Calculated properties

At the DFT (r2SCAN) level, Cs2Be2Br3Cl3 in P1 shows a formation energy from the elements of -1.84 eV per atom.

According to r²SCAN+SOC, AuCu4In2Sn in Pmm2 (remark: doubtful: it includes the strain energy of another functional's geometry) has a formation energy from the elements of 0.04 eV per atom.

According to r²SCAN+SOC, Ta2PtPd in Amm2 (on the lattice of Zr2PtPd) has a mean density of states in a window of roughly ±0.2 eV centred on E_F of 1.176 states/eV per atom and an average v_F of 2.353 10⁵ m/s.

According to DFT (PBEsol), Ag2Au3Zn in P4/mmm has a mean density of states in a window of roughly ±0.2 eV centred on E_F of 0.275 states/eV per atom, an isotropic shear modulus μ (Hill approximation) of 31.82 GPa, a modulus of elasticity (Hill average) of 88.96 GPa, an elastic tensor component C11 of 194.3 GPa, an elastic tensor component C12 of 109.6 GPa and an elastic tensor component C13 of 133.2 GPa.

According to WC, CdZn4S3Se2 in R3m has a computed lowest direct band-gap energy E_dir of 0.839 eV.

According to v2-sregTM, Mg2CdZnO4 in R-3m (+1% uniaxial strain along [0001]) has a computed lowest direct band-gap energy E_dir of 1.940 eV.

According to rVV10, ZnN6 in P21/c (+1.5% biaxial strain in the (100) plane) (remark: doubtful: the cell may not be fully relaxed; without LO-TO splitting) has a maximum zone-center phonon frequency (no LO-TO splitting) of 2177 1/cm.

As measured, unstrained Co0.25Pt0.75 (Pm-3m) has a saturation moment per atom of 0.7 μB. At the mBEEF level, CoPt3 in C2/m (+3.6% biaxial strain in the (001) plane) shows a net magnetization of 0.76 μ_B/atom.

At the DFT (PBEsol) level, CuSbS in C2/m (at 3 GPa) shows a crystal density of 6.394 g/cm3, a mean distance to the closest neighbouring atom of 2.482 Å and a mean bond length between the Cu site and its 7 nearest neighbours of 2.442 Å.

At the MS2 level, Ba4MnZn3Ge4 in I-42m shows a net magnetization of 0.38 μ_B/atom.

At the TM level, LiIn2SbTe2 in I-4m2 (+1.5% biaxial strain in the (110) plane, other dimensions held) shows a computed lowest direct band-gap energy E_dir of 0.621 eV.

At the DFT (r2SCAN) level, MgBeGe2P4 in I-4 (+2% biaxial strain in the (110) plane, other dimensions held) (remark: without LO-TO splitting) shows a maximum zone-center phonon frequency (no LO-TO splitting) of 489 1/cm.

At the DFT (PBEsol) level, LaLuSi2O7 in C2 shows a K_0 of 132 GPa.

At the DFT (r2SCAN) level, MgY3C in Pm-3m (remark: doubtful) shows an electron-phonon resistivity at 300 K of 226.1 micro-ohm cm.

According to hybrid DFT (HSE06), SrRuGa in P4/nmm has a mean atomic volume of 24.2 Å³/atom.

According to PET-MAD-S 1.6 (machine-learned potential), Cd4PbS5 in I4/mmm has a wavenumber of the lowest-lying optical phonon at the Brillouin zone centre (negative if imaginary) of 38.67 1/cm.